Simulation summary

Q: What does r²SCAN give for HfTi2Fe3Rh3Ga3 [Imm2]?
A: The energy of formation is -0.6 eV per atom.

Q: What does SevenNet-0 (machine-learned potential) give for ZrCoSi [Pnma]?
A: The volume is 15 Å³ per atom.

Task: estimate the HISS result for CaLaCu2Pb2 [P-3m1].
Answer: volume 25 Å³ per atom

Task: estimate the PET-OMAD-S (machine-learned potential) result for MgCdScN [R3m].
Answer: volume 17 Å³ per atom

Q: What does SevenNet-0 (machine-learned potential) give for Cu2HPTe4 [P1]?
A: The volume is 25 Å³ per atom.

Q: What does SevenNet-0 (machine-learned potential) give for AgGaSO [Pc] (P1 order with 50% unlike pairs)?
A: The bulk modulus is 57 GPa.

Q: What does PET-OMat-S (machine-learned potential) give for Cd2Zn2STe3 [R3m]?
A: The elastic constant C44 is 15.76 GPa, the Poisson's ratio (Hill average) is 0.332, the longitudinal speed of sound in a polycrystal is 3.389 km/s, the transverse speed of sound in a polycrystal is 1.698 km/s and the elastic Debye temperature is 181.7 K.

Task: estimate the vdW-DF3-opt1 result for C6H11NO5 [P1] (at 4 GPa).
Answer: volume 7 Å³ per atom
In experiments on C6H11NO5 (P1) at ambient pressure, the volume is 8.15 Å³/atom (150 K, diffraction).

Q: What does OFR2 give for Ba2TaMoO6 [Fm-3m] (at 10 GPa)?
A: The density of states within about 0.2 eV of the Fermi level is 0.392 states/eV per atom.

Q: What does r²SCAN give for PtFe15 [Pm-3m] (-1% [001] uniaxial strain)?
A: The net moment is 2.5 μB per atom.

Q: What does r²SCAN give for MgHg3S4 [C2/m]?
A: The energy of formation is -0.5 eV per atom.

Task: estimate the r²SCAN result for W7Ni [I4/mmm].
Answer: volume 15 Å³ per atom

Q: What does r²SCAN give for Cd2SSe [C2/m]?
A: The volume is 22 Å³ per atom.

Task: estimate the PET-MAD-S 1.6+D3(BJ) (machine-learned potential) result for Hg3Be5S7Se [P3m1] (+2.4% biaxial strain in the (10-10) plane).
Answer: energy relative to the unstrained cell 9.914 meV/atom and mean in-plane stress, positive in tension 3.557 GPa

Q: What does PET-OMat-S+D3(BJ) (machine-learned potential) give for caesium auride [Pm-3m] (pressurized to 4 GPa)?
A: The volume is 32 Å³ per atom.
As measured, CsAu (Pm-3m) at ambient pressure has a volume of 38.71 Å³/atom (diffraction).

Q: What does SCAN+rVV10 give for Sr4PBiSe [I4mm]?
A: The energy of formation is -1.2 eV per atom.

Q: What does PBEsol+U give for K2NaUF6 [Fm-3m]?
A: The largest spin moment on one atom is 2.276 μB.

Task: estimate the PBEsol+SOC result for CePt2Zn3 [P6/mmm] ((0001) plane strained biaxially by -1%).
Answer: net moment 0.0 μB per atom

Q: What does rev-vdW-DF2 give for Mo4SeTe7 [P3m1] (remark: doubtful: two programs disagree under rev-vdW-DF2)?
A: The mean electron mass is 0.83 electron masses.

Q: What does r²SCAN give for ZrPo [P63/mmc] (+1.5% uniaxial strain along [1-100])?
A: The lowest optical phonon at the zone centre (negative if imaginary) is 92.02 cm⁻¹.

Q: What does HSE06 give for Hf2Ti4PdSb [Pm]?
A: The energy of formation is -0.3 eV per atom.

Task: estimate the r2SCAN+D3(BJ) result for C3H5NO2 [P-1].
Answer: density 1.588 g/cm³, mean distance to the nearest neighbour 1.126 Å, lattice constant a 4.291 Å, lattice constant b 6.074 Å, lattice constant c 7.527 Å and mean distance from the O site to its first shell of neighbours 1.344 Å

Q: What does r²SCAN give for ZrIrCo [Imma] ((010) plane strained biaxially by -0.5%)?
A: The longest distance from Co to its first shell of neighbours is 2.509 Å and the strain normal to the (010) plane is 0.362 %.

Q: What does vdW-DF-cx give for PtPdAgIn [Pmmm] (remark: doubtful: it includes the strain energy of another functional's geometry)?
A: The energy of formation is -0.3 eV per atom.

Q: What does PBEsol give for YAgAl [P-6m2]?
A: The lowest optical phonon at the zone centre (negative if imaginary) is 68.30 cm⁻¹.

Task: estimate the HSE06 result for IrIn2BiO8 [Cmmm].
Answer: calculated band gap 1.4 eV

Q: What does r²SCAN give for Ag2BiGaSe4 [P1] (P1 configuration)?
A: The density of states within about 0.4 eV of the Fermi level is 0.134 states/eV per atom and the energy relative to the C2/m order is -2.403 meV/atom.

Task: estimate the r²SCAN result for LiSc2CSn [P4/mmm].
Answer: reflectance at 589 nm 40.61 %, refractive index at 589 nm 2.793, extinction coefficient at 589 nm 2.103, refractive index at 193 nm 1.237 and extinction coefficient at 193 nm 1.635

Task: estimate the PET-OMat-S (machine-learned potential) result for Ti4Fe5Ga [P4/mmm].
Answer: elastic constant C44 79.37 GPa, Poisson's ratio (Hill average) 0.270, longitudinal speed of sound in a polycrystal 6.545 km/s, transverse speed of sound in a polycrystal 3.674 km/s and elastic Debye temperature 521.8 K

Q: What does PET-OMat-S (machine-learned potential) give for Co4ZnGa3 [P4/mmm]?
A: The lowest optical phonon at the zone centre (negative if imaginary) is 96.37 cm⁻¹.

Task: estimate the LDA result for NbWMoTe6 [P3m1].
Answer: energy of formation -0.2 eV per atom

Q: What does PBEsol give for CdHg4S3Te2 [Imm2]?
A: The bulk modulus is 51 GPa.